First-principles data

Antimony at the tellurium position (Sb_Te) (site 4 of 4) in Cd3Zn5S4Te4 (P3m1) (substitution level 1/12) was studied in vdW-DF2 (remark: doubtful: the moment doesn't fit the electron count, so bands are partly filled on this k-mesh), where its net spin moment of the cell equals 0.766 μB and its largest spin moment on one atom equals 0.105 μB.
Nickel at the palladium position (Ni_Pd) in Pd3Se8 (R-3) (substitution level 1/9) was studied in DFT-PBEsol (remark: doubtful: the cells may differ in a second way, such as a distortion that only some of them made, so their differences needn't come from the stated change), where its density of states within about 0.4 eV of the Fermi level equals 0.629 states/eV per atom.
Within DFT (LDA), Ti2SnN (P63/mmc) is found to have a density of states within about 0.2 eV of the Fermi level of 0.732 states/eV per atom.
Within DFT-PBEsol, the (110) surface of Cd2OTe (I-42d) (8.2 Å film) is found to have an electron affinity of 4.6 eV.
A neutral indium-on-palladium antisite defect (In_Pd) in Pd2ZnIn (P4/mmm) (simulation box of 32 atoms) was studied in DFT (r2SCAN), where its density of states within about 0.4 eV of the Fermi level equals 0.334 states/eV per atom.
Within PET-OMAD-S (machine-learned potential), MgY2Cu2 (1 0 0) (P4/mbm) (d_slab = 11.4 Å) is found to have a surface energy of 1.2 J/m².
Within DFT-PBEsol, BaCd (1 1 0) (Pm-3m) (d_slab = 11.7 Å) is found to have a density of states within about 0.2 eV of the Fermi level of 0.880 states/eV per atom.
Germanium at the antimony position (Ge_Sb) (site 2 of 3) in Ga6P2AsSb3 (P3m1) (substitution level 1/9) was studied in BEEF-vdW (remark: doubtful), where its substitution energy equals 0.2 eV.
Within r2SCAN+rVV10, palladium at the zirconium position (Pd_Zr) in rock-salt ZrN (Fm-3m) (substitution level 1/16) (remark: doubtful) is found to have a substitution energy of 4.7 eV.
LuCuZnAs2 (11-20) (P3m1) (d_slab = 6.0 Å) was studied in DFT-PBEsol, where its surface energy equals 1.0 J/m².
Within HSEsol, K2LiAlP2 (Ibam) is found to have a hole mass (harmonic mean over directions) of 1.793 m_e.
VFe8Pd3 (Pmmm) was studied in DFT (r2SCAN) (remark: doubtful), where its net magnetic moment equals 1.7 μB per atom.
Within hybrid DFT (HSE06), V substituting for W (site 2 of 2) in TaNbW2Se8 (P3m1) (1 in 8) (remark: doubtful: the cells may differ in a second way, such as a distortion that only some of them made, so their differences needn't come from the stated change) is found to have a density of states within about 0.4 eV of the Fermi level of 0.352 states/eV per atom.
Within hybrid DFT (HSE06), ruthenium at the molybdenum position (Ru_Mo) in MoO3-II (P21/m) (substitution level 1/8) is found to have a computed widest gap near the Fermi level of 2.155 eV, a computed gap between filled and empty levels of 2.155 eV, a net spin moment of the cell of 2 μB and a largest spin moment on one atom of 0.796 μB. Experimentally, undoped MoO3 (Pnma) has a band gap of 2.8 eV (powder, diffuse reflectance).
CuCd2GaTe3S (Cm) was studied in DFT (r2SCAN), where its volume equals 29 Å³ per atom.
Within DFT (LDA), spinel ZnCr2Se4 is found to have a largest spin moment on one atom of 2.862 μB. Experiment gives it an ordered moment of 3 μB (for Cr, 4.2 K).